Simulation summary

| Crystal | Space group | System | Method | Remark | Result | lab value |
|---|---|---|---|---|---|---|
| Ru6Ag6CuNi3 | No. 42 | - | HSEsol | - | calculated Eg 0.00 eV | - |
| CuAg3Mo2Te8 | No. 22 | (010) plane strained biaxially by +2% | rev-vdW-DF2 | - | volume 31.4 Å³/atom | - |
| Ti6RuGa2 | P-62m | - | r2SCAN+rVV10 | - | formation energy -0.42 eV atom⁻¹ | - |
| γ-FeSi2 | - | - | SCAN | - | formation energy -0.08 eV atom⁻¹ | FeSi2 (Cmce): formation enthalpy = -18.6 kcal/mol, or -0.269 eV/atom (298 K) |
| Ag3AuC4N4S4 | No. 1 | - | PET-OMAD-S (machine-learned potential) | - | volume 18.0 Å³/atom | - |
| FePd5Sb | No. 123 | -1.5% [110] uniaxial strain | HSEsol | - | mean density of states in a window of roughly ±0.4 eV centred on EF 0.202 states/eV per atom; maximum local spin moment 3.927 μB | - |
| Sr2YRuO6 | No. 123 | - | DFT (PBEsol) | doubtful | net magnetic moment μ 0.26 μ_B/atom | - |
| Ti2TaMoC3 | No. 2 | P-1-type order, 80% pairs of dissimilar atoms | PET-MAD-S 1.6 (machine-learned potential) | - | formation energy -0.73 eV atom⁻¹ | - |
| ordered SnTaS0.5Se3.5 | No. 156 | (0001) plane strained biaxially by -1.6% | rev-vdW-DF2 | - | volume 23.2 Å³/atom | - |
| ZrNb3Se8 | No. 166 | (0001) plane strained biaxially by +1.2% | rev-vdW-DF2 | - | mean density of states in a window of roughly ±0.4 eV centred on EF 0.545 states/eV per atom; ΔE vs. the undeformed cell 2.523 meV atom⁻¹; average in-plane stress (tensile positive) 1.540 GPa | - |
| 4H-Ge | No. 194 | +1% [0001] uniaxial strain | HSEsol | - | calculated Eg 0.62 eV | - |
| FrCsAu6Se4 | No. 12 | ε_biax = +2.4% in the (010) plane, all other strains zero | r2SCAN meta-GGA | doubtful: it relaxed to a cell whose proportions differ from the given one's by over 8% | electron band mass 0.37 mₑ | - |
| Co2CuAl | No. 123 | - | r2SCAN meta-GGA | doubtful: it relaxed to a cell whose proportions differ from the given one's by over 8% | formation energy -0.16 eV atom⁻¹ | - |
| ordered Mg0.5Hg0.5GeAs2 | No. 82 | - | GAM | - | G_VRH 26.23 GPa; Hill-averaged Young's modulus 65.60 GPa; elastic stiffness coefficient c11 70.34 GPa; elastic stiffness coefficient c12 30.89 GPa; elastic stiffness coefficient c13 32.17 GPa; elastic stiffness coefficient c33 63.59 GPa | - |
| YO2 | No. 136 | - | DFT (PBEsol) | - | volume 15.3 Å³/atom | YO2 (P21/c): volume = 17.16 Å³/atom (diffraction) |
| AgGa2S3Br | No. 8 | at the lattice parameters of AgGa2S3I | HSE06 hybrid DFT | - | calculated lowest direct band-gap energy E_dir 2.443 eV | - |
| Sc5CoGa4 | No. 123 | - | vdW-DF2 | - | mean density of states in a window of roughly ±0.2 eV centred on EF 0.431 states/eV per atom; spin polarization near EF 9.63 %; maximum local spin moment 0.862 μB | - |
| PtAg3Au3In5 | No. 156 | - | HSE06 hybrid DFT | - | calculated Eg 0.00 eV | - |
| Lu6TaO12 | No. 148 | (0001) plane strained biaxially by -3% | r2SCAN meta-GGA | - | lattice parameter a 9.340 angstrom; c-axis lattice parameter 9.322 angstrom; ρ 10.06 g cm⁻³; mean distance to the closest neighbouring atom 2.067 angstrom; minimum first-shell coordination distance d_min of Lu 2.116 angstrom; longest Lu bond length in the first coordination shell 2.478 angstrom | - |
| BiCrCl6 | No. 5 | - | AM05+U+SOC | - | maximum local spin moment 3.085 μB; maximum absolute m_orb over all atomic sites 0.030 μB | - |
| LaIr2Sn2 | No. 139 | - | DFT (PBEsol) | - | bulk elastic modulus 126 GPa | - |
| Y2InGaC2O2 | P3m1 | - | r2SCAN meta-GGA | - | directionally averaged hole effective mass (harmonic mean) 0.568 mₑ; G_VRH 81.59 GPa; Hill-averaged Young's modulus 206.3 GPa; elastic stiffness coefficient c11 275.1 GPa; elastic stiffness coefficient c12 78.79 GPa | - |
| Cd3Y2O6 | R3m | - | rMS-RPBEl | - | calculated Eg 1.25 eV | - |
| α-SnO | P4/nmm | +3.6% shear strain between [001] and [110] | rVV10 | - | ΔE vs. the undeformed cell 1.798 meV atom⁻¹; shear stress component 0.866 GPa | - |
| Ti3Sn | Pm-3m | -2.4% biaxial strain in the (110) plane | rev-vdW-DF2 | - | mean density of states in a window of roughly ±0.2 eV centred on EF 1.486 states/eV per atom; ΔE vs. the undeformed cell 15.99 meV atom⁻¹; average in-plane stress (tensile positive) -5.817 GPa | - |
| InB3N4 | No. 38 | (010) plane strained biaxially by -0.75% | r2SCAN meta-GGA | doubtful: two programs disagree under PBEsol | electron band mass 0.38 mₑ | - |
| Rb3MnO4 | No. 121 | - | SevenNet-0+D3(BJ) (machine-learned potential) | without LO-TO splitting | highest-frequency Γ mode without LO–TO splitting 735 cm⁻¹ | - |
| FeCo4Ga3 | No. 166 | - | MACE-MPA-0 (machine-learned potential) | without LO-TO splitting | highest-frequency Γ mode without LO–TO splitting 230 cm⁻¹ | - |
| PbTi2HfO6 | Fm-3m | at 8 GPa | optB86b-vdW | doubtful | mean density of states in a window of roughly ±0.2 eV centred on EF 0.454 states/eV per atom; maximum local spin moment 0.667 μB | - |
| ordered Si0.375Ge0.625O2 | No. 1 | - | PBEsol+D3 | - | directionally averaged hole effective mass (harmonic mean) 3.849 mₑ | - |
| TaCo | No. 221 | - | EAM (force field) | not the ground state | elastic stiffness coefficient c11 152.3 GPa; elastic stiffness coefficient c12 166.6 GPa; elastic stiffness coefficient c44 91.53 GPa | - |
| Y2Zr2Rh3 | R-3m | - | BEEF-vdW | - | mean density of states in a window of roughly ±0.2 eV centred on EF 0.705 states/eV per atom | - |